First-principles data

crystal & symmetry & case & functional & mean atomic volume [Å^3/atom] & experiment \\
\hline
ScGaAl2N4 & P3m1 & 30% unlike-species pairs, P3m1 ordering & AM05 & 11.6 & - \\
TlPbBr3 & Pm-3m & - & revPBE+D3(BJ) & 40.2 & - \\
AlTaO4 & P-4m2 & - & PBEsol & 9.8 & AlTaO4 (C2/m): volume 11.73 Å³/atom (diffraction) \\
Cs2ZrCl6 & Fm-3m & - & r2SCAN & 32.0 & volume 31.50 Å³/atom (diffraction) \\
Fe2Pt3Pd3 & P4mm & +0.8% (001) biaxial strain & PET-OMat-S (machine-learned potential) & 14.9 & - \\
Pb2ZrSnO6 & P4mm & 7.5 GPa & PBEsol & 13.4 & - \\
InGaMgO4 & R3m & +1% strain applied along the [0001] axis & PBE & 12.4 & - \\
ZnIn5 & R32 & -0.5% biaxial strain in the (0001) plane & PBEsol & 24.0 & - \\